PET-OMAD-S (machine-learned potential) gives a sheet of Ge2SeTe (space group P21/m) (1 layer) (remark: doubtful: it includes the strain energy of another functional's geometry) a ΔHf of -0.10 eV/atom.

PBE predicts that a neutral B vacancy (V_B) in tetragonal BMg₆NZn₂ (space group P4/mmm, #123) (relative to the pure elements, supercell of 40 atoms) has a defect formation energy of -1.60 eV.

LDA predicts that a sheet of tetradymite-type Sb2SeTe2 (space group R-3m) (1 layer) has a calculated direct band gap of 0.907 eV. In the lab, bulk Sb2SeTe2 (R-3m) shows a band gap of 0.34 eV (296 K, optical transmission).

SCAN predicts that a neutral Sb vacancy (V_Sb) (site 3 of 3) in triclinic Al₂AsSb (space group P1, #1) (periodic cell with 24 atoms) (remark: doubtful: the moment doesn't fit the electron count, so bands are partly filled on this k-mesh) has a total magnetic moment per cell of 0.664 Bohr magnetons and a largest atomic spin magnetic moment of 0.081 Bohr magnetons.